compound & symmetry & system & method & remark & result & measured \\
\hline
ordered Mg₀.₅Cd₀.₅S & R3m, no. 160 & pressure: 3 GPa & GGA-PBEsol & - & computed smallest direct gap 1.958 eV & - \\
orthorhombic copper germanide & - & +0.75% (001) biaxial strain & r²SCAN & - & longest center-to-vertex distance in the Ge coordination polyhedron 2.652 angstrom; lattice strain Δd/d0 of the (001) planes -0.884 % & - \\
YAgOS & R-3m, no. 166 & - & r²SCAN & - & cell length a 3.906 angstrom; unit cell dimension c 31.58 angstrom; theoretical density 5.845 g cm⁻³; mean nearest-neighbour distance 2.402 angstrom & - \\
YCo₂SiP & I4mm, no. 107 & - & rev-vdW-DF2 & - & total magnetic moment per atom 0.12 μ_B/atom & - \\
NiZnSi & Pmmm, no. 47 & - & DFT-LDA & - & mean atomic volume 13.3 A^3/atom & - \\
InCuHfSe₃ & Cmcm, no. 63 & - & PET-OMat-S (machine-learned potential) & - & formation energy -0.81 eV per atom & - \\
Zn₂Cd₂Se₃Te & Pm, no. 6 & - & HSE & - & computed smallest direct gap 1.081 eV & - \\
ScIrRhAl & I-4m2, no. 119 & - & r²SCAN & - & cell length a 4.382 angstrom; unit cell dimension c 6.189 angstrom; theoretical density 10.26 g cm⁻³; mean nearest-neighbour distance 2.682 angstrom; mean separation ⟨d⟩ between aluminum and its 8 closest neighbors 2.682 angstrom & - \\
CaAuGe & P6₃/mmc, no. 194 & - & GAM & doubtful: it relaxed to a cell whose proportions differ from the given one's by over 8% & mean density of states in a window of roughly ±0.2 eV centred on EF 0.444 states/eV per atom & - \\
PbCdBr₂I₂ & C2/m, no. 12 & sheared by +3.38% between the [010] and [001] axes & evGW0@r2SCAN & - & computed smallest direct gap 4.185 eV & - \\
Na₄H₂O₂BrCl & Pm, no. 6 & [010] axis strained by -3%, remaining dimensions unchanged & DFT-LDA & - & elastic strain energy 3.583 meV atom⁻¹; σ (uniaxial, tension positive) -2.720 GPa & - \\
BaCu₂HfTe₄ & I222, no. 23 & - & BLYP & - & computed smallest direct gap 1.271 eV & - \\
Al₅PAs₃Sb & Imm2, no. 44 & - & BLYP & - & effective mass of electrons 0.12 m_e & - \\
barium nickelate & P6₃mc, no. 186 & ε_[11-20] = -3%, uniaxial & PET-OMat-S (machine-learned potential) & - & mean atomic volume 13.4 A^3/atom & unstrained BaNiO3 (P63mc): volume 13.20 Å³/atom (diffraction) \\
Li₂ScO₆Cl & R-3, no. 148 & - & GGA-PBEsol & without LO-TO splitting & highest-frequency Γ mode without LO–TO splitting 730 cm⁻¹ & - \\
B₅P₃NSb & R3m, no. 160 & - & r²SCAN & - & theoretical density 3.965 g cm⁻³; mean nearest-neighbour distance 1.885 angstrom; cell length a 3.224 angstrom; unit cell dimension c 39.45 angstrom; ⟨dNN⟩ (N site, 4-fold coordination) 1.839 angstrom & - \\
Cd₂Hg₂SSe₂Te & C2, no. 5 & - & r²SCAN & - & mean separation ⟨d⟩ between cadmium and its 4 closest neighbors 2.675 angstrom; mean separation ⟨d⟩ between mercury and its 4 closest neighbors 2.695 angstrom & - \\
La2PSb & P4/mmm & - & DFT-LDA & - & formation energy -1.34 eV per atom & - \\
Mg₂ZrO₄ & C2/m, no. 12 & - & optPBE-vdW & - & formation energy -3.22 eV per atom & - \\
V₂Co₃Al & P4/mmm, no. 123 & - & GGA-PBEsol & - & mean density of states in a window of roughly ±0.4 eV centred on EF 0.941 states/eV per atom; DOS spin polarization near EF 38.45 %; highest Γ-point phonon frequency of the simulation cell 353.3 cm⁻¹; largest on-site spin moment 1.288 μ_B & - \\
MgInCu3Ag & R3m & - & r²SCAN & without LO-TO splitting & highest-frequency Γ mode without LO–TO splitting 288 cm⁻¹ & - \\
ZrVGe & I4/mmm & - & DFT-LDA & - & mean density of states in a window of roughly ±0.4 eV centred on EF 0.659 states/eV per atom & - \\
Ga₂BP₃ & I-4m2, no. 119 & - & DFT-LDA & - & formation energy -0.20 eV per atom & - \\
BaLa2TiO6 & C2/m & - & MACE-MPA-0+D3(BJ) (machine-learned potential) & - & formation energy -3.31 eV per atom & - \\